Computed values

Compound	Symmetry	lab value	Method	Volume [Å³ per atom]
Ga3Cl7	Pna21	volume 27.80 Å³/atom (diffraction)	r2SCAN+rVV10	26.4